DFT results

compound  space group  theory  volume [Å3/atom]  experimental value
ZrGeO4  I41/a  MACE-MPA-0 (machine-learned potential)  10.9  volume 10.41 Å³/atom (diffraction)
Al2 Au1 Co1 Tl2  R-3m  PBE  21.7  -
Al3 Ge1 Hf8  P422  PET-OMat-S (machine-learned potential)  20.1  -
Hf1 N2 W1  P-6m2  PBEsol  12.4  -
Li4Mg3Bi  Im-3m  r²SCAN  20.3  -
β-Ga2Se3  Cc  PET-OMAD-S (machine-learned potential)  24.3  volume 24.56 Å³/atom (diffraction)
Cs1 S4 Sb2  P-1  PBE  31.9  -
Al2 B2 Ba1 O7  R32  optB88-vdW  15.2  -
CaZn5  P6/mmm  PET-OMat-S (machine-learned potential)  17.9  -
Ni2 Pt4 Si3  Amm2  PET-OMat-S (machine-learned potential)  13.6  -
CsCl-type RbI  -  SevenNet-0+D3(BJ) (machine-learned potential)  41.7  RbI (Fm-3m): volume 49.47 Å³/atom (diffraction)
As2 Ni4 Zr1  P4_2/mnm  PET-OMat-S (machine-learned potential)  13.4  -
Ag1 Br6 Cs1 In1 Rb1  F-43m  PBE  35.1  -
C1 Ta1  Immm  PET-MAD-S 1.6 (machine-learned potential)  11.1  C1 Ta1 (Fm-3m): volume 11.04 Å³/atom (diffraction)
Ga1 In2 N3  P-3m1  PBEsol  11.5  -
Si4 Ta1 Ti1  Amm2  PET-OMAD-S (machine-learned potential)  14.2  -
Na2PdAs2  Cmcm  PBEsol  22.3  -
Br1 Cs1 F6  R-3  PBEsol  18.4  volume 17.48 Å³/atom (diffraction)
Al1 Ga1 In3 N8 Y3  Cm  r²SCAN  12.6  -
Ti2TaVO8  P1  SevenNet-0 (machine-learned potential)  11.2  -
TiMn2B6  R-3m  MACE-MPA-0 (machine-learned potential)  7.7  -
Ga1 In2 N6 Sc3  C2/m  MACE-MPA-0+D3(BJ) (machine-learned potential)  11.5  -
KAuS  Cmcm  r²SCAN  27.6  volume 26.89 Å³/atom (diffraction)
Bi1 Mn1  P6_3/mmc  PBE  23.0  volume 24.50 Å³/atom (diffraction)
Rb2KF3  C2/c  r²SCAN  21.2  -
alpha-CsPbCl3  -  r²SCAN  36.5  volume 35.22 Å³/atom (diffraction)
SnGe  F-43m  SCAN  28.8  -
Si  Ia-3  MEAM (force field)  17.7  volume 18.26 Å³/atom (diffraction)
β-brass (CuZn)  Pm-3m  PET-OMAD-S (machine-learned potential)  12.3  volume 12.77 Å³/atom (diffraction)
Lu  P6_3/mmc  SevenNet-l3i5 (machine-learned potential)  29.5  volume 29.50 Å³/atom (diffraction)
C1 N1 Ti2 V2  C2/m  PBEsol  11.5  -
As1 Ga2 N1  R3m  MACE-MPA-0 (machine-learned potential)  17.3  -